Simulation summary

r2SCAN+rVV10 predicts that Ca<sub>3</sub>MgTe<sub>4</sub> in Cmmm, no. 65 has a mass density of 4.46 g/cm3, a ΔE vs. competing phases of 30 meV atom⁻¹ and a cohesive energy of 3.98 eV atom⁻¹.

r2SCAN meta-GGA predicts that Co<sub>3</sub>Ni<sub>13</sub> in Amm2, no. 38 has a maximum local magnetic moment of 2.04 μB, a saturation magnetization of 1.04 T, a magnitude of the spin polarization at the Fermi level of 79 % and an energy of the lowest non-ferromagnetic order relative to the ferromagnetic state of 59 meV per magnetic atom.

r2SCAN+rVV10 predicts that In3AlAs4 in P-43m has an elastic shear modulus of 32 GPa and a Young modulus of 82 GPa.

strained cells' levels (r2SCAN, without spin-orbit coupling) predicts that ZnIn<sub>2</sub>SnP<sub>4</sub> in I-42m, no. 121 has a valence-band deformation potential of 1.7 eV.

G0W0 from r2SCAN (with r2SCAN's spin-orbit coupling added) predicts that AgAl<sub>3</sub>As<sub>2</sub>Te<sub>2</sub> in P-4m2, no. 115 has a calculated direct QP gap (G₀W₀+SOC) of 1.88 eV and a calculated offset of the smallest direct gap above the band gap in G0W0 with SOC of 0.04 eV.

r2SCAN meta-GGA gives Ba<sub>2</sub>Ge in Pnma, no. 62 a calculated electronic band gap of 0.19 eV.

In experiments on Mo3Si (Pm-3n), the volume is 14.61 Å³/atom (diffraction). r2SCAN meta-GGA predicts that A15 Mo3Si in Pm-3n has a volume of 14.6 Å³/atom.

r2SCAN meta-GGA gives ordered CdSe<sub>0.875</sub>S<sub>0.125</sub> in F-43m, no. 216 (temperature: 300, carriers: electrons, doping: 19) a longitudinal elastic modulus (AMSET input) of 73 GPa.